Simulation summary

CsBe2BO3F2 (space group R32)
functional: PBE
computed smallest direct gap: 6.220 eV
expt.: optical gap 8.23 eV (UV absorption edge)

CdSnO<sub>3</sub> (cadmium metastannate) (space group Cm), under biaxial strain of +2% in the (100) plane
functional: mBJ
computed smallest direct gap: 2.031 eV
expt.: unstrained CdSnO3 (Pnma): band gap 3.0 eV (powder)

hexagonal boron nitride
functional: r2SCANh
computed smallest direct gap: 4.900 eV
expt.: BN (hexagonal (h-BN), P63/mmc): smallest direct gap 6.4 eV (film, 300 K, photocurrent spectroscopy)

ScGa<sub>4</sub>Al<sub>3</sub>N<sub>8</sub> (space group Pm)
functional: HSEsol
computed smallest direct gap: 3.961 eV

PbZnSSe (space group R3m)
functional: GLLB-SC
computed smallest direct gap: 2.496 eV

InGaP<sub>2</sub> (space group P3m1), uniaxially strained by -3% along [1-100]
functional: PBE
computed smallest direct gap: 0.486 eV
expt.: unstrained Ga0.5In0.5P (alloy, F-43m): band gap 1.92 eV (298 K, totally disordered alloy, near 1:1 Ga:In)

GeSi<sub>3</sub>O<sub>8</sub> (space group P3), under biaxial strain of -1.5% in the (0001) plane
functional: PBE
computed smallest direct gap: 4.669 eV

In4GaAlP6 (space group Cm)
functional: PBE
computed smallest direct gap: 1.064 eV

titanium dioxide(B) (space group C2/m), under biaxial strain of -1.2% in the (010) plane
functional: GFN1-xTB (tight binding)
computed smallest direct gap: 2.108 eV
expt.: unstrained TiO2 (anatase, I41/amd): smallest direct gap 3.98 eV (experiment quoted from earlier work)

LaLuO3 (space group C2/m)
functional: r2SCAN
computed smallest direct gap: 4.426 eV
expt.: LaLuO3 (Pnma): optical gap 5.6 eV (at an unstated temperature, on a single crystal)

Sr<sub>3</sub>HfTi<sub>2</sub>O<sub>9</sub> (space group P4/mmm), under biaxial strain of -1.6% in the (110) plane
functional: HSE06
computed smallest direct gap: 3.611 eV

tetragonal PbTiO3 (space group P4mm), +1% biaxial strain in the (001) plane, other dimensions held
functional: GW (G0W0 from LDA)
computed smallest direct gap: 4.465 eV

Sr<sub>2</sub>PbTiO<sub>6</sub> (space group Amm2)
functional: PBEsol
computed smallest direct gap: 1.553 eV

TiSiO<sub>4</sub> (titanium orthosilicate) (space group P6<sub>3</sub>mc), under biaxial strain of -0.5% in the (0001) plane
functional: HSE06
computed smallest direct gap: 5.826 eV

hexagonal lanthanum chloride (space group P6<sub>3</sub>/m)
functional: HSE06@PBE
computed smallest direct gap: 6.618 eV
expt.: band gap 7.0 eV

TiSi<sub>3</sub>O<sub>8</sub> (space group R3m)
functional: HSE06
computed smallest direct gap: 6.206 eV

SnGe<sub>3</sub>Se<sub>2</sub>S<sub>2</sub> (space group Pm), under biaxial strain of +3% in the (001) plane
functional: GLLB-SC
computed smallest direct gap: 1.899 eV

SnBiGaSe<sub>4</sub>, 2D form, constrained to the SnBiSbSe<sub>4</sub> lattice
functional: HSE03
computed smallest direct gap: 0.723 eV

InAlP2 (space group P3m1), +2% biaxial strain in the (11-20) plane, other dimensions held
functional: PBE+D3(BJ)
computed smallest direct gap: 1.277 eV
expt.: Al0.5In0.5P (alloy, F-43m): smallest direct gap 2.61 eV (film, 6e+17 carriers per cm³, p-type cladding layer in laser structure, photoreflectance)

2H-zinc sulfide, uniaxially strained by +1% along [0001]
functional: GW (G0W0 from PBE)
computed smallest direct gap: 3.151 eV
expt.: unstrained ZnS (2H, P63mc): band gap 3.91 eV (2 K, gap at Gamma)

thortveitite-type zinc pyrovanadate, at 3 GPa
functional: LDA
computed smallest direct gap: 2.132 eV

elpasolite (dipotassium sodium hexafluoroaluminate), under biaxial strain of +1.5% in the (111) plane
functional: HSE06@PBE
computed smallest direct gap: 8.929 eV

Sn<sub>2</sub>SSe<sub>3</sub> (space group Pm), uniaxially strained by +1.6% along [001]
functional: HSE06
remark: doubtful: the k-points may have missed a band edge, or a crossing of bands
computed smallest direct gap: 1.503 eV

27R-silicon carbide
functional: PBE0
computed smallest direct gap: 4.958 eV
expt.: SiC (3C, F-43m): smallest direct gap 6.0 eV (298 K)